Calculations on Al1 Au2 In1 S4 (space group No. 17) with HSE06 yield a calculated energy band gap of 1.58 eV. Calculations on Cu2HgSnSe2S2 (space group Fmm2) with PBEsol yield a calculated energy band gap of 0.00 eV. Calculations on Mg2 Pb2 Se5 Sn1 (space group No. 107) with PBEsol yield a calculated energy band gap of 0.36 eV. Calculations on Al2 S1 Se1 (space group No. 11) with HSE06+D3(BJ) yield a calculated energy band gap of 2.02 eV. With SCAN, we obtain for Bi1 S3 Sb1 (space group No. 12) a calculated energy band gap of 1.14 eV. Calculations on S2 Se3 (space group No. 9) with MS-PBEl yield a calculated energy band gap of 1.77 eV. Calculations on Co1 Rh3 S4 Sb4 (space group No. 146) with GW (G₀W₀@r2SCAN) yield a calculated energy band gap of 1.46 eV. Calculations on Ga2 Mg1 Te4 (space group No. 40) with HSE12 yield a calculated energy band gap of 1.22 eV. Calculations on Ge4 Pb5 Si7 (space group No. 6) ([010]–[001] shear strain: +3.6%) with HSE06 yield a calculated energy band gap of 0.00 eV. With HSE03, we obtain for Ti4 W5 (space group No. 164) (+1% equibiaxial strain in (101̄0)) a calculated energy band gap of 0.00 eV. Calculations on C3 Nb4 Ta1 V1 (space group No. 8) with HSE06 yield a calculated energy band gap of 0.00 eV. Calculations on USi3 (space group Pm-3m) with HSE06 yield a calculated energy band gap of 0.00 eV. Experiment gives USi3 (Pm-3m) a band gap of 0 eV (a metal, no gap). Calculations on Lu2 Na1 Nb1 O6 (space group No. 14) with HSE06 yield a calculated energy band gap of 5.29 eV. With PBEsol+D3(BJ), we obtain for fluorite-type germanium oxide a calculated energy band gap of 0.00 eV. In the lab, GeO2 (amorphous) shows an optical gap of 5.6 eV (absorption edge, fused glass). With rSCAN, we obtain for a freestanding sheet of Co1 Fe1 I1 P1 (biaxial in-plane strain ε = +2%) a calculated energy band gap of 0.00 eV. With HSE06, we obtain for Ag2 Nb1 Ta3 W2 (space group No. 25) a calculated energy band gap of 0.00 eV.